Q: What does PBE give for an ultrathin sheet of hexagonal NbSeTe (P6₃mc) (N = 3 layers)?
A: The calculated energy gap is 0.00 eV.

In the lab, GeSe (Pnma) shows a band gap of 1.2 eV (optical).
Q: What does PBEsol give for rhombohedral GeSe (R3m) (remark: doubtful)?
A: The calculated energy gap is 0.27 eV.

Task: estimate the PBEsol result for the (001) surface of Th2CeO6 (Immm) (5.8 Å film).
Answer: calculated energy gap 1.58 eV

Q: What does r²SCAN give for Ta8C5 (R-3m)?
A: The calculated energy gap is 0.00 eV.

Task: estimate the PBEsol result for the (001) face of orthorhombic W₂MoSi₆ (C222) (film 13.2 angstroms in thickness).
Answer: calculated energy gap 0.00 eV

Task: estimate the HSE06@PBE result for the (11-20) surface of Ga2AlP2As (P3m1) (3.9 Å film).
Answer: calculated energy gap 2.60 eV

Q: What does HSE06@PBE give for trigonal MgZn₅O₆ (P3m1)?
A: The calculated energy gap is 2.70 eV.

Q: What does HSE06@PBE give for monoclinic In₂Al₅Ga₃N₁₀ (Pm)?
A: The calculated energy gap is 2.57 eV.

Measurements on Al0.8Ga0.2Sb (alloy, F-43m) find a band gap of 1.49 eV (300 K, cast ingot, p-type 8.6e17 to 2.8e18 cm-3, optical).
Q: What does HSEsol give for GaAl4Sb5 (R3m)?
A: The calculated energy gap is 1.32 eV.

In the lab, Hf3N4 (cubic Th3P4 type, I-43d) shows a band gap of 1.8 eV (nearly direct; spectroscopy combined with theory, soft X-ray spectroscopy).
Q: What does PBE0@PBE give for spinel trihafnium tetranitride?
A: The calculated energy gap is 2.64 eV.

Task: estimate the r²SCAN result for monoclinic SnSb₂Te₄ (C2/m).
Answer: calculated energy gap 0.00 eV

Q: What does WC give for B2 MgSc (Pm3̄m)?
A: The calculated energy gap is 0.00 eV.

Q: What does PBE give for the (0001) face of hexagonal WSn₂ (P6₂22) (film 7.5 angstroms in thickness)?
A: The calculated energy gap is 0.00 eV.

In the lab, bulk LiF (Fm-3m) shows a band gap of 14.2 eV (bulk).
Q: What does MS2 give for the (001) face of rock-salt lithium fluoride (film 13.7 angstroms in thickness)?
A: The calculated energy gap is 7.30 eV.

Task: estimate the PBE0 result for triclinic BiSb₃SeTe₅ (P1) (remark: doubtful: the step to a band edge, which was taken from another method's bands, may not hold here).
Answer: calculated energy gap 0.77 eV

Measurements on bulk SiO2 (amorphous, fused silica) find a band gap of 9.0 eV (298 K).
Q: What does HSE06 give for the (110) face of orthorhombic tridymite (silicon(IV) oxide) (C222₁) (film 4.4 angstroms in thickness)?
A: The calculated energy gap is 7.24 eV.